With PBEsol, we obtain for ordered Ga0.5Al0.5As (space group Pmm2) (remark: doubtful) a total (electronic + ionic) dielectric constant of 13.4.
Experiment gives unstrained Pb2O3 (P21/c) a static permittivity of 15 (powder, 300 K, dielectric measurement). With r2SCAN, we obtain for Pb2O3 (space group P21/c) (+3% uniaxial strain along [100], other dimensions held) a total (electronic + ionic) dielectric constant of 27.2.
As measured, unstrained Mg2SiO4 (forsterite, Pnma) has a static permittivity of 6.2 (at 1 MHz). With r²SCAN+D3(BJ), we obtain for Mg2SiO4 (space group Fd-3m) ((001) plane strained biaxially by -3.6%) a total (electronic + ionic) dielectric constant of 7.1.
Calculations on K2MgGeSe4 (space group I-42m) ((110) plane strained biaxially by +2.4%) with PBEsol yield a total (electronic + ionic) dielectric constant of 9.2.
With r²SCAN+D3(BJ)-ATM, we obtain for Cd2GeSiN4 (space group I-4) (on the lattice of Zn2GeSiN4) a total (electronic + ionic) dielectric constant of 8.6.
Calculations on MgZn5O6 (space group P-3m1) (at 6 gigapascals) with PBEsol yield a total (electronic + ionic) dielectric constant of 19.5.
Calculations on ordered Rb0.8K0.2H (space group R-3m) ((0001) plane strained biaxially by -3%, remaining dimensions unchanged) with r2SCAN yield a total (electronic + ionic) dielectric constant of 6.8.
With r2SCAN, we obtain for Mg5S3SeTe (space group Imm2) (at 0.5 GPa) a total (electronic + ionic) dielectric constant of 6.7.